We ran SevenNet-0 (machine-learned potential) on Nb3Cu (Cmmm) (on the lattice of V3Cu) (remark: doubtful: it relaxed to a cell whose proportions differ from the given one's by over 8%) and found that its B_0 is 480 GPa.
When InAl6P2As5 (Imm2) is calculated with r2SCAN, the ΔH_f is -0.61 eV per atom.
When Ga3AlBAs5 (R3m) is calculated with r2SCAN, the volumetric mass density is 4.911 g cm⁻³, the mean NN distance is 2.339 Å, the length of lattice vector a is 3.895 Å, the lattice parameter c is 48.00 Å and the average distance from the As site to its first coordination shell is 2.387 Å.
We ran PET-OMat-S (machine-learned potential) on MoReGaC (P-3m1) and found that its lowest zone-center optical phonon frequency (negative if imaginary) is 52.46 1/cm.
We ran SevenNet-l3i5 (machine-learned potential) on Be2HgZn2Se5 (R3m) and found that its C44 is 19.41 GPa, its Poisson's ratio (Hill) is 0.320, its polycrystalline longitudinal elastic wave velocity v_l is 3.910 km s⁻¹, its v_t (polycrystal) is 2.011 km s⁻¹ and its Debye temperature Θ_D from the average sound velocity is 237.8 K.
When rock-salt YN (Fm-3m) (+1.5% uniaxial strain along [001]) is calculated with LDA (remark: doubtful: the gap is so narrow that the bands may be crossed or inverted), the calculated smallest direct gap is 0.455 eV. In experiments on unstrained YN (Fm-3m), the smallest direct gap is 1.45 eV (powder, optical absorption edge).
We ran DD-RSH-CAM on CsBaBi (P4/nmm) (at 3 GPa) and found that its calculated bandgap energy is 1.51 eV.
We ran LDA on MnFe2Co (I4/mmm) (remark: doubtful: the run may have ended in a false, metastable or unconverged electronic or spin state) and found that its net spin moment is 0.00 μB per atom.
When Y4RuNi3 (I4/mmm) (-0.75% biaxial strain in the (001) plane) is calculated with PBEsol, the average DOS within approximately ±0.4 eV of the Fermi level is 0.598 states/eV per atom, the strain energy per atom is 1.127 meV atom⁻¹ and the avg. in-plane stress (+ = tension) is -1.254 GPa.
We ran PBEsol on Ir6CoSi7 (P4/mmm) and found that its ΔH_f is -0.41 eV per atom.
We ran PET-MAD-S 1.6 (machine-learned potential) on In4AlP3Sb2 (Imm2) and found that its G_VRH is 27.18 GPa, its modulus of elasticity (Hill average) is 70.38 GPa, its Poisson's ratio (Hill) is 0.295, its empirically estimated Vickers hardness is 4.104 GPa, its polycrystalline longitudinal elastic wave velocity v_l is 4.376 km s⁻¹ and its v_t (polycrystal) is 2.361 km s⁻¹.
When CuFeCl3Br (P1) is calculated with r2SCAN, the net spin moment is 0.00 μB per atom.
When AlGa2N3 (Cmc21) is calculated with PBEsol, the calculated smallest direct gap is 2.664 eV. As measured, AlGa2N3 (alloy, P63mc) has a band gap of 4.09 eV (film, photoluminescence peak).
We ran PBEsol on Li7In (P-1) and found that its average DOS within approximately ±0.2 eV of the Fermi level is 0.388 states/eV per atom, its G_VRH is 9.89 GPa, its modulus of elasticity (Hill average) is 25.33 GPa, its Poisson's ratio (Hill) is 0.281, its polycrystalline longitudinal elastic wave velocity v_l is 4.230 km s⁻¹ and its v_t (polycrystal) is 2.335 km s⁻¹.
When Sr2Cu2HfSe5 (C2/m) is calculated with r2SCAN (remark: doubtful: the gap is so narrow that the bands may be inverted), the hole effective mass (harmonic mean over directions) is 0.475 m₀.
When BaZnIn6 (P4/mmm) is calculated with r2SCAN+SOC, the average DOS within approximately ±0.2 eV of the Fermi level is 0.281 states/eV per atom.
We ran HSE06 on GaAl2As3 (P3m1) (+3.6% biaxial strain in the (0001) plane, other dimensions held) and found that its calculated smallest direct gap is 1.369 eV, its hole effective mass (harmonic mean over directions) is 0.200 m₀ and its avg. in-plane stress (+ = tension) is 5.890 GPa.
We ran r2SCAN on ZrCu2Ni2In (P-4m2) and found that its mean atomic volume is 14.0 A^3/atom.
When AgSn2Se3 (Immm) is calculated with r2SCAN, the length of lattice vector a is 4.134 Å, the unit cell dimension b is 5.756 Å, the lattice parameter c is 12.32 Å, the volumetric mass density is 6.593 g cm⁻³, the mean NN distance is 2.878 Å and the minimum first-shell distance around Sn is 2.878 Å.
We ran PBEsol on tetragonal KNbO3 (+2% biaxial strain in the (110) plane) and found that its mean atomic volume is 13.1 A^3/atom. Experimentally, unstrained KNbO3 (P4mm) has a volume of 12.98 Å³/atom (diffraction).
When TiVPtS6 (Cm) (-1% biaxial strain in the (010) plane) is calculated with r2SCAN+D3(BJ), the largest local spin magnetic moment μ_spin is 1.188 μB, the strain energy per atom is 1.390 meV atom⁻¹ and the avg. in-plane stress (+ = tension) is -1.069 GPa.
We ran PBEsol on ScMnCl5 (C2/c) (spins up-down-up-down) and found that its mean NN distance is 2.364 Å.
We ran LDA on monoclinic benzene (C6H6) and found that its m_e* is 1.20 m₀.
We ran PBEsol on L12 PtNi3 (Pm-3m) (-1.5% uniaxial strain along [110]) and found that its net spin moment is 0.62 μB per atom. As measured, unstrained PtNi3 (Cu3Au type, Pm-3m) has a saturation moment per atom of 0.415 μB (0 K, ordered state).
We ran PET-OMat-S (machine-learned potential) on Ta3Re4Si (Pmmm) and found that its ΔH_f is -0.32 eV per atom.
We ran PBEsol on TaV2Ni6Cd3 (Cmmm) and found that its B_0 is 167 GPa.
We ran MEAM (force field) on Cr3FeCo4 (I4/mmm) (-1.5% biaxial strain in the (001) plane) and found that its strain energy per atom is 1.832 meV atom⁻¹ and its avg. in-plane stress (+ = tension) is -1.879 GPa.
When ZnSc4As4S (R3m) (-0.5% uniaxial strain along [11-20]) is calculated with PBEsol, the mean atomic volume is 26.0 A^3/atom.
When InMnGaBr6 (P312) is calculated with MS2, the net spin moment is 0.56 μB per atom.
When Co3Pt5 (P4/mmm) is calculated with MACE-MPA-0 (machine-learned potential), the B_0 is 248 GPa.
When Fe5Si (P-3m1) is calculated with LDA, the net spin moment is 1.44 μB per atom.
When Ga6C3N2 (R-3m) is calculated with MACE-MPA-0 (machine-learned potential), the mean atomic volume is 12.1 A^3/atom.